Calculated properties

compound  space group  case  functional  theoretical band gap [eV]  experiment
Rb₂PdH₂  I4/mmm  keeping the Cs₂PdH₂ lattice  sX-LDA  1.6  -
SrAl2TiO6  R-3  on the lattice of BaAl2TiO6  DD-r2SCANH  6.7  -
Ag₇Al  Fm3̄m  -  AM05  0.0  -
Mg₃STe₂  P3̄m1  (101̄0)-plane biaxial strain: +1%  DD-r2SCANH  1.5  -
In₂TeSe  P6̄m2  -  r2SCAN+D4  0.4  -
SrLaPSe  R3m  -  DFT (LDA)  0.9  -
IrSF  P3m1  at 6 GPa  rVV10  0.8  -
Fe₆AlGaSi₄  I4/mmm  -1.5% uniaxial deformation along [001]  rMGGAC  0.0  -
3C-SiC  F-43m  +3% biaxial strain in the (111) plane  HISS  2.6  unstrained SiC (cubic 3C zincblende, F-43m): band gap = 2.4 eV
Cd3Hg2Se2Te3  R3m  -  HISS  0.8  -
Pb₅S₄Te  P3m1  -  DFT (LDA)  0.7  -
W₆PtAl  Pm3̄  keeping the Nb₆PtAl lattice  r2SCAN+SOC  0.0  -
K₂RhO₂F  P3̄m1  -  DFT-PBEsol  1.3  -
MgZr₃Pt₂AuAl₂  Amm2  -  DFT (LDA)  0.0  -
YMgLa₂  Fm3̄m  -  WC  0.0  -
SnZnS₂  R3m  (0001)-plane biaxial strain: +0.75%  MGGAC  1.4  -